hybrid DFT (HSE06) run on D019 Mn3Ga [P63/mmc] finished: volume = 16.6 Å³ per atom
PET-OMat-S+D3(BJ) (machine-learned potential) run on MgMn₂Zn₃S₂Se₄ [Cm] finished: volume = 22.6 Å³ per atom
r²SCAN+D3(BJ) run on C34H30N4S2 [P-1] finished: volume = 9.6 Å³ per atom [measured: volume = 10.35 Å³/atom (293 K, diffraction)]
DFT (r2SCAN) run on CoRhCl₆ [R3̄], at 12 GPa finished: volume = 16.5 Å³ per atom
DFT (r2SCAN) run on wurtzstannite Cu₂ZnSiSe₄, at 2 GPa finished: volume = 20.6 Å³ per atom
hybrid DFT (HSE06) run on Al₅N₄As [R3̄m] finished: volume = 10.2 Å³ per atom
DFT (r2SCAN) run on MnB₂ [P6/mmm], uniaxial strain ∥ [0001]: +1.2% finished: volume = 8.0 Å³ per atom [measured: unstrained MnB2 (P6/mmm): volume = 7.92 Å³/atom (diffraction)]
rev-vdW-DF2 run on HfTiSe2Te2 [P-3m1] finished: volume = 25.2 Å³ per atom
DFT (PBEsol) run on MgPt₂Ga [Fm3̄m] finished: volume = 14.8 Å³ per atom
DFT (PBEsol) run on URuGa5 [P4/mmm] (remark: not the ground state) finished: volume = 17.5 Å³ per atom
rev-vdW-DF2 run on TiBr2I2 [Cmmm] finished: volume = 32.2 Å³ per atom
DFT (r2SCAN) run on Ni₅Si [P6̄2m], uniaxial strain ∥ [112̄0]: +1.5% finished: volume = 10.4 Å³ per atom